formula & symmetry & case & functional & remark & result & experimental value \\
\hline
Cu$_{2}$ScAlO$_{4}$ & R$\bar{3}$m & 2/2 SL & DFT-r2SCAN & - & computed E$_{gap}$ 2.19 eV & - \\
YSn & Cmcm & - & r²SCAN+D3(BJ) & doubtful: it includes the strain energy of another functional's geometry & formation energy -0.91 eV atom⁻¹ & - \\
Mn2CoIrPt4 & P4/mmm & 1 + 1 superlattice & DFT-PBEsol & - & D(E) averaged from about 0.4 eV below to about 0.4 eV above E$_{F}$ 1.072 states/eV per atom; spin polarisation near the Fermi level 25.03 %; largest local spin magnetic moment μ$_{spin}$ 3.352 μB; orbital magnetic moment of the most magnetic element 0.080 μB; isotropic shear modulus μ (Hill approximation) 122.6 GPa; Young's modulus E in the Hill approximation 314.7 GPa & - \\
Ti$_{4}$PdCu & Cmmm & - & DFT (LDA) & - & D(E) averaged from about 0.4 eV below to about 0.4 eV above E$_{F}$ 0.795 states/eV per atom & - \\
Hg$_{2}$SnGeAs$_{4}$ & I$\bar{4}$ & - & MACE-MPA-0 (machine-learned potential) & - & formation energy 0.03 eV atom⁻¹ & - \\
IrRhSi2 & P21/m & 1 + 1 superlattice & PET-OMat-S (machine-learned potential) & - & V/N 14.2 Å³/atom & - \\
NaPoSeS & I$\bar{4}$m2 & 1/1 SL & DFT-HSE06 & - & computed E$_{gap}$ 0.00 eV & - \\
PdCu$_{3}$ & I4/mmm & - & r²SCAN+SOC & - & D(E) averaged from about 0.4 eV below to about 0.4 eV above E$_{F}$ 0.313 states/eV per atom & - \\
CrN & Pnma & - & DFT-PBEsol & - & formation energy -0.75 eV atom⁻¹ & CrN (Fm-3m): formation enthalpy -29.8 kcal/mol, or -0.646 eV/atom (298 K) \\
TaNbPd$_{2}$ & Pccm & 2/2 SL & MVS & - & D(E) averaged from about 0.4 eV below to about 0.4 eV above E$_{F}$ 0.678 states/eV per atom & - \\
MgIrRuCoC & Pmmm & 3 + 3 superlattice & MACE-MPA-0 (machine-learned potential) & - & V/N 12.5 Å³/atom & - \\
CuAl$_{2}$Ru$_{2}$ & P4/m & 1/1 SL & DFT-PBEsol & - & D(E) averaged from about 0.4 eV below to about 0.4 eV above E$_{F}$ 0.639 states/eV per atom & - \\
CuCo$_{2}$Sn & P4/mmm & - & SevenNet-l3i5 (machine-learned potential) & - & formation energy 0.06 eV atom⁻¹ & - \\
Y$_{2}$SnGe & Amm2 & 1/1 SL & AM05 & - & D(E) averaged from about 0.4 eV below to about 0.4 eV above E$_{F}$ 0.537 states/eV per atom & - \\
ZrTiSe$_{2}$H$_{2}$Br$_{2}$ & R3m & 1/1 SL & HSE06+D3 & - & V/N 18.0 Å³/atom & - \\
LaZnAlGaGe & P4mm & 1/1 SL & DFT-r2SCAN & - & ρ 6.207 g/cm^3; average nearest-neighbor distance 2.657 Å; a-axis length 4.343 Å; cell length c 10.60 Å; average distance between Al and its 8 nearest neighbours 2.834 Å; average distance between Ga and its 8 nearest neighbours 2.827 Å & - \\
cubic Pt$_{3}$Al & - & - & WC & - & D(E) averaged from about 0.4 eV below to about 0.4 eV above E$_{F}$ 0.590 states/eV per atom & - \\
Co$_{2}$Ni$_{2}$In$_{2}$BiSb & Pm & 2/2 SL & PET-OMat-S (machine-learned potential) & - & formation energy 0.02 eV atom⁻¹ & - \\
MgCo$_{2}$Zn$_{3}$Sn$_{2}$ & P3m1 & - & MACE-MPA-0 (machine-learned potential) & - & bulk modulus B$_{0}$ 100 GPa & - \\
IrGe & Pnma & - & AM05 & doubtful: it includes the strain energy of another functional's geometry & formation energy -0.33 eV atom⁻¹ & formation enthalpy -66.2 kJ/mol (by direct synthesis calorimetry) \\
Cu$_3$KCsRbP$_2$ & R$\bar{3}$m & 2 + 2 superlattice & PET-OMat-S+D3(BJ) (machine-learned potential) & - & bulk modulus B$_{0}$ 27 GPa & - \\
Ta$_{4}$WRu & P4/mmm & - & PBEsol+DMFT & - & largest persistent d-electron local moment in the paramagnet 0.086 μB; largest instantaneous d-shell magnetic moment 1.501 μB; quasiparticle mass enhancement 1.024 & - \\
TaCoNiAl & P3m1 & 3/3 SL & EAM (force field) & - & bulk modulus B$_{0}$ 132 GPa & - \\
PbFCl-type LaSeF & P4/nmm & - & DFT-r2SCAN & - & formation energy -3.36 eV atom⁻¹ & - \\